## NaTl-type LiAl, -3% strain applied along the [111] axis
r²SCAN results
e-ph resistivity at 300 K (I ∥ ab): 26.61 micro-ohm cm
300 K lattice-scattering resistivity along c: 33.78 micro-ohm cm
EPC constant λ: 0.214
electronic mean free path ℓ at 300 K: 18.76 nm
observed: unstrained LiAl (Fd-3m): resistivity 27 μΩ cm (295 K)

## TiN, -2% strain applied along the [111] axis
r²SCAN results
calculated band-gap energy: 0.00 eV
observed: unstrained TiN (rock-salt (B1), Fm-3m): band gap 0 eV (a metal, no gap)